crystal; symmetry; case; measured; method; remark; result
trigonal Cs2IrPdO6 (cesium iridium palladium oxide); P-3m1; neutral Cs self-interstitial, 30 atoms/cell; -; HSE06; not the ground state; "net spin magnetisation per cell 8 Bohr magnetons; maximum local spin moment 1.353 Bohr magnetons"
cubic SnO2 (tin oxide); Fd-3m; (001) slab, 11.2-Å-thick slab; SnO2 (P42/mnm): electron affinity = 4.8 eV; PBEsol; -; electron affinity (EA) 5.24 eV
Pd8SbSe2; C2/m; (100) surface, 13.9 Å film; -; LDA; doubtful: it includes the strain energy of another functional's geometry; specific surface energy 0.89 J/m2
triclinic SnSi6C4Ge3; P1; substitutional Al impurity at the Si site (site 1 of 6), 1 out of 18; -; r²SCAN; -; "lattice parameter along the a axis 3.478 Å; lattice constant b 3.478 Å; c 20.69 Å; mean dopant–neighbour distance over the 3 closest atoms 2.198 Å; volume change per atom 0.304 %"
tetragonal Ta-Cr compound Ta2Cr; I4/mmm; (001) slab, 14.5-Å-thick slab; -; r²SCAN+rVV10; -; workfunction 4.29 eV
orthorhombic PbO (lead oxide); P212121; (001) slab, 13.0-Å-thick slab; bulk PbO (P4/nmm): smallest direct gap = 2.84 eV (300 K, optical absorption); HISS; -; calculated Eg^dir 3.124 eV
1T-VSe2; P-3m1; N substituting for Se, 1 in 18; -; rVV10; -; "lattice parameter along the a axis 3.387 Å; c 6.195 Å; mean dopant–neighbour distance over the 3 closest atoms 1.891 Å; volume change per atom -1.408 %"
tetragonal Ca4BiTe2Br; I4/mmm; -; -; PET-OMAD-S (machine-learned potential); -; lowest optical phonon frequency at Γ (imaginary shown as negative) 48.06 cm-1
Fe3Ni2Pd3; Cmmm; -; -; WC; -; "DOS near EF (about ±0.4 eV) 0.802 states/eV per atom; spin polarization around the Fermi energy -56.89 %; maximum local spin moment 2.984 Bohr magnetons"
FeF2; C2/m; (110) surface, 9.2 Å film; -; WC; not the ground state; total magnetic moment per atom 1.33 μB per atom
triclinic NbGa5Se9 (niobium gallium selenide); P1; near configuration; -; HSE06; -; "calculated maximum gap around the Fermi energy 1.244 eV; calculated energy gap between occupied and unoccupied states 1.244 eV; defect–defect interaction energy (negative if attractive) -0.526 eV"
tetragonal Fe-Mn-Al compound FeMnAl2; P4/mmm; neutral Fe-site vacancy, 32-atom supercell, referenced to the pure elements; -; r²SCAN; doubtful: the cells may be in different spin or electronic states, so their differences needn't come from the stated change; formation energy -1.31 eV
tetragonal Sr-Ca-Zn compound Sr3CaZn2; P4mm; (110) slab, 5.4-Å-thick slab; -; PBEsol; -; specific surface energy 0.51 J/m2
HfW3N2; P4mm; neutral W vacancy (site 3 of 3), 24-atom cell; -; revTPSS; -; DOS near EF (about ±0.4 eV) 0.470 states/eV per atom
tetragonal Hf-Ta-Ir compound Hf2TaIr; P4/mmm; (110) slab, 4.6-Å-thick slab; -; r²SCAN; -; DOS near EF (about ±0.2 eV) 0.762 states/eV per atom
PdNiCu4; P4/mmm; (101) surface, 10.2 Å film; -; WC; -; calculated VBM–CBM gap 0.00 eV